Simulation summary

Formula, Symmetry, System, Functional, Remark, Result, experiment
CsNaV2O6, C2/c, -, r2SCAN, -, shear modulus G 12.5 GPa; Young's modulus (Y) 33 GPa, -
potassium gadolinium palladium oxide (KGdPd6O8), Pm-3, -, r2SCAN, -, density 8.14 g/cm³; energy relative to competing phases -44 meV atom⁻¹; cohesive energy 4.50 eV/atom; N(E_F) 0.15 per eV per atom, -
alpha-BiBr, C2/m, -, r²SCAN+D4, -, E_f -0.5 eV/atom, -
BeB2O4, Pc, -, "a learned potential, which relaxed it where DFT didn't", -, relaxed volume (MLIP only) 8.18 Å3/atom; formation energy of the structure optimised solely with a machine-learnt potential -2.689 eV/atom; energy above hull after MLIP-only relaxation 142 meV atom⁻¹, -
calcium copper silicide (Ca3Cu3Si4), Cmcm, -, r2SCAN, -, average volume per atom 19 Å3/atom, -
C6H4NBr2Cl, Pnma, -, r²SCAN+D4, -, density 2.35 g/cm³; energy relative to competing phases 286 meV atom⁻¹, -
intermetallic GdScAu2, Fm-3m, -, r2SCAN, -, average volume per atom 22 Å3/atom, -
cesium cobalt oxide (Cs2CoO3), P-6m2, -, r²SCAN+U, -, average volume per atom 30 Å3/atom, -
intermetallic Sc3TiNi2, Fd-3m, -, r2SCAN, -, average volume per atom 17 Å3/atom, -
Cu2Sb, P4/nmm, -, r2SCAN, -, E_f 0.0 eV/atom, formation enthalpy -12 kJ/mol (thermochemical compilation)
MnF3 (manganic fluoride), P4/mbm, -, r²SCAN+U, -, E_f -2.8 eV/atom, "MnF3 (C2/c): formation enthalpy -1071.1 kJ/mol, or -2.7753 eV/atom (298 K)"
MnMoO4 (manganese(II) molybdate), I4_1/a, -, r²SCAN+U+rVV10, -, net magnetic moment μ 0.0 μ_B/atom, -
Rb3SbS4, I-43m, -, r2SCAN, -, net magnetic moment μ 0.0 μ_B/atom, -
sodium cobalt oxide (Na7Co4O12), C2, -, r2SCAN, the magnetic order is undecided, net magnetic moment μ 0.2 μ_B/atom, -
CoBr3, Cmc21, -, r2SCAN, -, net magnetic moment μ 0.0 μ_B/atom, -
LuHBr2, P63/mmc, -, r²SCAN+rVV10, -, average volume per atom 21 Å3/atom, -
intermetallic Re2Ni2OsIr, P2_1/m, -, r2SCAN, -, average volume per atom 13 Å3/atom, -
scandium zirconium nickel carbide (Sc2Zr2NiC5), Cm, -, r2SCAN, -, net magnetic moment μ 0.0 μ_B/atom, -
cesium lead mercury chloride (Cs2PbHgCl6), P2_1/m, -, r²SCAN+rVV10, -, average volume per atom 31 Å3/atom, -
barium manganese oxide (BaMn2O3), Immm, -, r2SCAN, -, average volume per atom 14 Å3/atom, volume 14.23 Å³/atom (diffraction)
lanthanum nickel iodide (La2Ni2I), C2/m, -, r2SCAN, -, E_f -0.7 eV/atom, -
rock-salt manganous oxide, -, element: Mn, PBEsol+U+V, -, average Hubbard interaction ⟨U⟩ by the linear-response (LR) method 5.86 eV; linear-response inter-site V averaged over the ligands 0.59 eV; PBEsol+U+V d-orbital weight at the VBM 28 %, -
lanthanum thorium tin sulfide (La2ThSnS3), Cc, -, HSE06, -, theoretical smallest valence-to-conduction band separation at the same k-point 0.52 eV, -
rubidium manganese fluoride (Rb5Mn6F17), Cmmm, -, r²SCAN+U, -, theoretical smallest valence-to-conduction band separation at the same k-point 4.30 eV, -
LaFeSn2, P4/nmm, -, r2SCAN, -, net magnetic moment μ 0.0 μ_B/atom, -
niobium tin boride (Nb4SnB4), Immm, -, PBE, -, net magnetic moment μ 0.0 μ_B/atom, -
lithium magnesium manganese hydride (LiMgMnH6), I-4m2, -, r2SCAN, -, density 2.19 g/cm³; energy relative to competing phases 86 meV atom⁻¹; cohesive energy 2.43 eV/atom, -
elpasolite Rb2KScF6, Fm-3m, -, HSE06, -, theoretical E_gap 8.5 eV, -
strontium magnesium uranium oxide (Sr2MgUO6), I4/m, -, r2SCAN, -, average volume per atom 14 Å3/atom, -
Mn2O3 (dimanganese trioxide), P2_1/c, -, r²SCAN+U+rVV10, -, average volume per atom 10 Å3/atom, Mn2O3 (Ia-3): volume 10.43 Å³/atom (diffraction)
sodium tin phosphide (NaSnP), P6_3mc, -, HSE06, -, average volume per atom 26 Å3/atom, -
LaTiO3 (lanthanum titanium trioxide), Imma, -, r2SCAN, -, net magnetic moment μ 0.2 μ_B/atom, "LaTiO3 (phase not stated): saturation moment per atom 0.0014 μB (4.2 K, weak ferromagnet)"